How well do first-principles methods describe Bi2(SeO3)3 (P21/c)?

Volume
- measured: 15.25 Å³/atom (293 K, diffraction)
- calculated, r2SCAN: 15.62 Å³/atom
- calculated, HSE06: 16.31 Å³/atom
- calculated, r2SCAN+rVV10: 15 Å³/atom